First-principles data

Calculations on Mn2 Nb1 V1 in #225 (on the lattice of NbVMo2) with PBEsol+SOC (remark: doubtful) yield a N(E) within ~0.2 eV of EF of 0.855 states/eV per atom, a maximum local spin moment of 1.745 μ_B and a maximum absolute site-resolved orbital moment m_orb of 0.035 μ_B.

With HSE, we obtain for Al1 Pd1 Zr1 in #194 (on the lattice of ZrNiAl) a calculated bandgap energy of 0.00 eV.

With GGA-PBEsol, we obtain for As1 Fr1 Na2 S4 in #121 (+1.5% biaxial strain in the (100) plane) a strain energy per atom of 1.408 meV atom⁻¹ and a half-trace of the in-plane stress tensor (compression negative) of 0.511 GPa.

Calculations on 2H-SnS2 in P-3m1 (+0.8% uniaxial strain along [11-20]) with vdW-DF2 yield a strain energy per atom of 0.429 meV atom⁻¹ and a longitudinal stress in uniaxial tension (+) or compression (−) of 0.658 GPa.

Calculations on LiMgAgTe2 in I-4m2 with PET-OMat-S (machine-learned potential) yield an enthalpy of formation of -0.54 eV/atom.

With r²SCAN, we obtain for In4AlN5 in R3m (-3% uniaxial strain along [1-100]) (remark: without LO-TO splitting) a top zone-centre optical mode of 768 cm^-1.

With r²SCAN, we obtain for ordered Cd₀.₂Zn₀.₈Se in #160 (-2.25% biaxial strain in the (0001) plane) a calculated direct band gap of 1.341 eV. As measured, Cd0.2Zn0.8Se (alloy, zincblende, F-43m) has a band gap of 2.37 eV (film, 300 K, spectroscopic ellipsometry).

With GGA-PBEsol, we obtain for AuBr (gold monobromide) in #141 an effective mass of electrons of 0.17 m_e.

Calculations on Fe1 Pd1 Re1 in #156 (on the lattice of ReFeNi) with r²SCAN (remark: without LO-TO splitting) yield a top zone-centre optical mode of 329 cm^-1.

Calculations on Ag1 Co4 Nb1 in #216 with GGA-PBEsol yield a calculated bandgap energy of 0.00 eV.

With r²SCAN, we obtain for Co3 Mn1 in #166 a N(E) within ~0.2 eV of EF of 0.595 states/eV per atom, an average Fermi velocity of 3.853 10⁵ m/s, a near-EF spin polarization of -50.81 % and a maximum local spin moment of 3.551 μ_B. Experimentally, Co0.75Mn0.25 (alloy, Fm-3m) has an ordered moment of 0.6 μB (for Co, average moment).

With HSE, we obtain for Au1 Bi1 La1 Na1 in #216 a calculated direct band gap of 0.588 eV.

Calculations on Al1 Cu1 Ga1 Ti1 in #47 (on the lattice of HfCuGaAl) with GGA-PBEsol yield a N(E) within ~0.2 eV of EF of 0.479 states/eV per atom and an average Fermi velocity of 4.430 10⁵ m/s.

Calculations on hexagonal-diamond germanium in #194 (-2% uniaxial strain along [1-100]) with r²SCAN yield a strain energy per atom of 4.204 meV atom⁻¹ and a longitudinal stress in uniaxial tension (+) or compression (−) of -2.965 GPa.

Calculations on Au2 Rb2 S1 Se3 in #38 with GGA-PBEsol yield an atomic volume of 28.2 A^3/atom.

With HSEsol, we obtain for cubic rhenium(VI) oxide (at 6 GPa) (remark: without LO-TO splitting) a top zone-centre optical mode of 782 cm^-1.